DFT results

HSE run on Pb2SO5 (C2/m) finished: computed lowest direct band-gap energy E_dir = 4.477 eV
GGA-PBEsol run on Ni6GaAl (P4/mmm), at 4.5 GPa finished: atomic volume = 11 Å3/atom
PET-OMat-S (machine-learned potential) run on ordered Hf0.75Zr0.25O2 (P-4m2), +0.75% biaxial strain in the (100) plane finished: atomic volume = 11 Å3/atom
PET-OMat-S (machine-learned potential) run on NiFe2Co (P-6m2) finished: bulk modulus K = 131 GPa
GGA-PBEsol run on CrB-type calcium monosilicide (Cmcm), at 4 GPa finished: lattice constant a = 4.374 Å, b-axis lattice constant = 10.43 Å, c lattice constant = 3.801 Å, calculated density = 2.610 g/cm^3, ⟨dNN⟩ = 2.693 Å, shortest Si–neighbor distance in the first coordination shell = 2.396 Å; vs experiment: CaSi (Cmcm): a = 4.59, b = 10.795, c = 3.91 Å (diffraction, on the paper's own axes); CaSi (orthorhombic, Cmcm) at ambient pressure: density 2.32 g/cm³
GGA-PBEsol run on cubic Ba2BiTaO6, -1% uniaxial strain along [001] finished: computed electronic band gap = 2.6 eV; vs experiment: Ba2BiTaO6 (R-3): band gap 3.2 eV (film, 40 nm, optical absorption)
GGA-PBE run on Ta3VO8 (P2/m), +1% biaxial strain in the (001) plane finished: d_max from Ta to its first coordination shell = 2.141 Å, lattice strain perpendicular to the (001) planes = -1.224 %
PBE+U run on K2Y2V3O10 (I4/mmm) finished: computed band gap on the k-point mesh, which may exceed the true gap (0 if below 0.1 eV) = 1.12 eV